Simulation summary

orthorhombic Ru2PtAg (space group Pmmm, no. 47) by DFT (PBEsol) → volume 14.5 Å³/atom
rhombohedral ordered Ba0.5Sr0.5SeO4 (space group R-3, no. 148) by DFT (PBEsol) → electron effective mass 0.54 m_e
monoclinic AgInGa4Te3SSe4 (space group Cm, no. 8) by DFT (PBEsol) → volume 26.7 Å³/atom
hexagonal Nb4InC2Te (space group P-6m2, no. 187) by DFT (PBEsol) → formation energy -0.48 eV/atom
tetragonal TaSb2 (space group P4/nmm, no. 129) by DFT (PBEsol) → formation energy 0.15 eV/atom
PdCoO2 delafossite, +1.6% biaxial strain parallel to (10-10) by hybrid DFT (HSE06) → volume 10.4 Å³/atom
rhombohedral ordered Sn1.5GeSi0.5N4 (space group R3m, no. 160), pressurized to 3 GPa by DFT (r2SCAN) (remark: without LO-TO splitting) → highest zone-center phonon 820 cm-1
rhombohedral MgS (space group R3m, no. 160) by DFT (r2SCAN) → volume 22.7 Å³/atom [experiment: MgS (Fm-3m): volume = 17.61 Å³/atom (diffraction)]